Task: estimate the PBE+D3(BJ) result for CaSe2 in I4/mmm, #139 (remark: without LO-TO splitting).
Answer: highest-frequency Γ mode without LO–TO splitting 250 1/cm

Task: estimate the PBEsol result for TaC in F-43m, #216 (remark: without LO-TO splitting).
Answer: highest-frequency Γ mode without LO–TO splitting 641 1/cm

Q: What does PET-OMAD-S (machine-learned potential) give for In2AlNSb2 in I-4m2 (remark: without LO-TO splitting)?
A: The highest-frequency Γ mode without LO–TO splitting is 378 1/cm.

Q: What does MACE-MPA-0 (machine-learned potential) give for Ba2VTaO6 in P4/mmm, #123 (remark: without LO-TO splitting)?
A: The highest-frequency Γ mode without LO–TO splitting is 633 1/cm.

Task: estimate the WC result for LaB6 in Pm-3m (remark: without LO-TO splitting).
Answer: highest-frequency Γ mode without LO–TO splitting 1281 1/cm
Experiment gives LaB6 (Pm-3m) a highest zone-centre phonon of 1262 cm⁻¹ (single crystal, A1g mode, highest of the Raman-active modes, Raman scattering).

Q: What does PBE+D3(BJ) give for TaMoS4 in P-6m2, #187 (+1% biaxial strain in (0001), no Poisson relaxation) (remark: without LO-TO splitting)?
A: The highest-frequency Γ mode without LO–TO splitting is 441 1/cm.

Task: estimate the PBE result for TaSiC2 in P6_3mc, #186 (remark: without LO-TO splitting).
Answer: highest-frequency Γ mode without LO–TO splitting 713 1/cm

Q: What does LDA give for a sheet of SnSe2 (+2.4% biaxial strain in its plane) (remark: without LO-TO splitting)?
A: The highest-frequency Γ mode without LO–TO splitting is 251 1/cm.

Task: estimate the rigid-ion Morse (force field) result for MgZnO2 in P4/mmm (-3% biaxial strain in the (001) plane) (remark: without LO-TO splitting).
Answer: highest-frequency Γ mode without LO–TO splitting 662 1/cm

Q: What does PET-OMAD-S (machine-learned potential) give for In2AgZn in Fm-3m (remark: without LO-TO splitting)?
A: The highest-frequency Γ mode without LO–TO splitting is 106 1/cm.

Q: What does SevenNet-0 (machine-learned potential) give for Nb2CGe in P63/mmc (on the lattice of Nb2CIn) (remark: without LO-TO splitting)?
A: The highest-frequency Γ mode without LO–TO splitting is 525 1/cm.

Q: What does PET-OMat-S+D3(BJ) (machine-learned potential) give for BeZnSe2 in P3m1 (+1.5% shear strain between [0001] and [11-20]) (remark: without LO-TO splitting)?
A: The highest-frequency Γ mode without LO–TO splitting is 518 1/cm.

Q: What does PBEsol give for L10 PdZn (uniaxial strain ε = +1% along [100]) (remark: without LO-TO splitting)?
A: The highest-frequency Γ mode without LO–TO splitting is 213 1/cm.

Q: What does PET-MAD-S 1.6 (machine-learned potential) give for Sn5S2Te3 in I4/mmm (remark: without LO-TO splitting)?
A: The highest-frequency Γ mode without LO–TO splitting is 173 1/cm.

Q: What does PBE give for InAlO3 in P6_3/mmc, #194 (remark: without LO-TO splitting)?
A: The highest-frequency Γ mode without LO–TO splitting is 738 1/cm.

Q: What does r2SCAN+rVV10 give for As2Te3 in C2/m (remark: without LO-TO splitting)?
A: The highest-frequency Γ mode without LO–TO splitting is 203 1/cm.
In experiments on As2Te3 (C2/m), the highest zone-centre phonon is 200 cm⁻¹ (alpha, monoclinic, powder, 300 K, Raman spectroscopy).

Task: estimate the PBEsol result for Ta2O5 in Pmmn, #59 (+2.25% biaxial strain in (001), no Poisson relaxation) (remark: without LO-TO splitting).
Answer: highest-frequency Γ mode without LO–TO splitting 900 1/cm

Q: What does PBE give for LiAgF2 in R-3m, #166 (uniaxial strain ε = -1% along [1-100]) (remark: without LO-TO splitting)?
A: The highest-frequency Γ mode without LO–TO splitting is 459 1/cm.

Q: What does PET-OMat-S (machine-learned potential) give for GaInN2 in R-3m, #166 (remark: without LO-TO splitting)?
A: The highest-frequency Γ mode without LO–TO splitting is 530 1/cm.

Q: What does Tersoff (force field) give for Ge3Si in P-3m1, #164 (+1.6% strain along [0001], no Poisson relaxation) (remark: without LO-TO splitting)?
A: The highest-frequency Γ mode without LO–TO splitting is 422 1/cm.

Task: estimate the SevenNet-l3i5 (machine-learned potential) result for HfSnO4 in P-4m2, #115 (remark: without LO-TO splitting).
Answer: highest-frequency Γ mode without LO–TO splitting 661 1/cm

Task: estimate the EAM (force field) result for Ni2Mo in P6_3/mmc, #194 (remark: without LO-TO splitting).
Answer: highest-frequency Γ mode without LO–TO splitting 394 1/cm

Q: What does r2SCAN give for Al4P3As in Pmm2, #25 (remark: without LO-TO splitting)?
A: The highest-frequency Γ mode without LO–TO splitting is 441 1/cm.

Task: estimate the PBEsol result for hcp Pt (remark: without LO-TO splitting).
Answer: highest-frequency Γ mode without LO–TO splitting 184 1/cm